Calculated properties

tetragonal ordered SnTe0.5S0.5 (space group P4/mmm, tetragonal) by SevenNet-l3i5 (machine-learned potential) => bulk modulus B 47 GPa
monoclinic InGa3Al2P6 (space group Cm, monoclinic) by PET-OMAD-S (machine-learned potential) => bulk modulus B 77 GPa
tetragonal Fe3PtNi4 (space group P4/mmm, tetragonal) by MACE-MPA-0 (machine-learned potential) => bulk modulus B 202 GPa
tetragonal MnNi2Cu2 (space group I4/mmm, tetragonal) by PET-OMat-S (machine-learned potential) => bulk modulus B 127 GPa
hexagonal ThHg2 (space group P63/mmc, hexagonal) by MACE-MPA-0 (machine-learned potential) (remark: doubtful: it relaxed to a cell whose proportions differ from the given one's by over 8%) => bulk modulus B 76 GPa
ScSn2NbO6 (space group Amm2) by MACE-MPA-0 (machine-learned potential) => bulk modulus B 88 GPa
tetragonal MgCdZn6S8 (space group P-42m, tetragonal) by SevenNet-0 (machine-learned potential) => bulk modulus B 66 GPa
cubic MgLiBi (space group F-43m, cubic) by r2SCAN+D3(BJ) => bulk modulus B 39 GPa
tetragonal CaCdMo2O8 (space group I-4, tetragonal) by SevenNet-l3i5 (machine-learned potential) => bulk modulus B 80 GPa
trigonal EuSiN2 (space group P3m1, trigonal) by PET-OMat-S (machine-learned potential) => bulk modulus B 114 GPa
orthorhombic Sc2YN3 (space group Immm, orthorhombic) by PBE => bulk modulus B 181 GPa
monoclinic ScInGaBN4 (space group P2/m, monoclinic) by PET-OMat-S (machine-learned potential) => bulk modulus B 111 GPa
NaCl-type indium monoantimonide by MS2 => bulk modulus B 57 GPa [experiment: InSb (F-43m): bulk modulus = 48.31 GPa]
Pd (space group Fm-3m) by PBE => bulk modulus B 168 GPa [experiment: bulk modulus = 195 GPa (fcc, 0 K)]
monoclinic SnCSi2O8 (space group C2, monoclinic) by MACE-MPA-0 (machine-learned potential) => bulk modulus B 33 GPa
orthorhombic ordered NiGe0.5Si0.5 (space group Pmc21, orthorhombic) by PET-OMat-S (machine-learned potential) => bulk modulus B 148 GPa
rhombohedral Ti3Mo3Cu7 (space group R3m, rhombohedral) by PET-OMat-S (machine-learned potential) => bulk modulus B 159 GPa
monoclinic Al4PAs2Sb (space group Cm, monoclinic) by PBEsol => bulk modulus B 69 GPa
tetragonal Fe4Co3Pt (space group P4/mmm, tetragonal) by PET-OMat-S (machine-learned potential) => bulk modulus B 167 GPa
rhombohedral BiNiO3 (bismuth nickel oxide) (space group R3c, rhombohedral) by SevenNet-l3i5 (machine-learned potential) (remark: doubtful: it relaxed to a cell whose proportions differ from the given one's by over 8%) => bulk modulus B 110 GPa
trigonal Ba2SrO3 (space group P-3m1, trigonal) by SevenNet-l3i5 (machine-learned potential) => bulk modulus B 73 GPa
hexagonal Bi2ScAlO6 (space group P-6m2, hexagonal) by PBEsol => bulk modulus B 156 GPa
cubic AuBi2 (space group Fm-3m, cubic) by PBE => bulk modulus B 65 GPa
wurtzite ZnTe (space group P63mc) by LDA => bulk modulus B 55 GPa [experiment: ZnTe (zincblende, F-43m): bulk modulus = 52.8 GPa (low-temperature limit)]
cubic cesium calcium tribromide by CHGNet 0.3.0 (machine-learned potential) => bulk modulus B 18 GPa
tetragonal GaNO4 (space group I-4, tetragonal) by SevenNet-l3i5+D3(BJ) (machine-learned potential) => bulk modulus B 51 GPa
tetragonal AgYSi2O6 (space group P4/mmm, tetragonal), at 4 GPa by PBEsol => bulk modulus B 265 GPa
tetragonal GaPO4 (gallium(III) phosphate) (space group I-4, tetragonal) by r2SCAN => bulk modulus B 26 GPa
β-cobalt metal by PBE => bulk modulus B 203 GPa [experiment: bulk modulus = 182 GPa (300 K)]
Pt2Cd3Sn (space group R3m) by PET-MAD-S 1.6 (machine-learned potential) => bulk modulus B 94 GPa
cubic Sb (elemental antimony) (space group Im-3m, cubic) by r2SCAN+D4 => bulk modulus B 68 GPa [experiment: Sb (R-3m): bulk modulus = 38.3 GPa (298 K, isothermal)]
BeTe (space group Fm-3m) by PBE+D3(BJ) => bulk modulus B 75 GPa [experiment: BeTe (zinc blende (B3), F-43m): bulk modulus = 66.8 GPa (powder, 300 K)]